DFT results

1. perovskite magnesium metagermanate, (001)-plane biaxial strain: +1%: HSE06@PBE theoretical band gap 4.52 eV; vs experimental value: unstrained MgGeO3 (Pbca): optical gap 5.68 eV (polycrystal, 295 K, diffuse reflectance)